Calculated properties

DFT-PBEsol gives ilmenite-type zinc metatitanate (R-3) an ε_s of 25. In the lab, it shows a static permittivity of 19 (ceramic, at 10 GHz).
MACE-MPA-0 (machine-learned potential) gives FeIr2Sn3 (Cmmm) (remark: without LO-TO splitting) a highest-frequency Γ mode without LO–TO splitting of 228 1/cm.
DFT (LDA) predicts that FeZnTe2 (R3m) (remark: not the ground state) has a cell volume per atom of 25 Å^3/atom.
HSE06@PBE predicts that Sr2InTaO6 (C2/m) (+1% biaxial strain in the (100) plane) has a computed smallest direct gap of 5.524 eV. Experimentally, unstrained Sr2InTaO6 (P21/c) has a band gap of 3.84 eV (powder, diffuse reflectance).
DFT-PBEsol predicts that GeTi2O6 (C222) has a computed smallest direct gap of 3.748 eV.
DFT (LDA) gives Hf4S5Te3 (Pm) a D(E) averaged from about 0.4 eV below to about 0.4 eV above E_F of 0.163 states/eV per atom.
DFT (r2SCAN) predicts that BaAlSi (P-6m2) (-1% biaxial strain in the (0001) plane) has a cell volume per atom of 27 Å^3/atom.
DFT-PBEsol gives LiMnPO4 (R-3) (remark: not the ground state) a cell volume per atom of 12 Å^3/atom. In experiments on LiMnPO4 (Pnma), the volume is 10.81 Å³/atom (diffraction).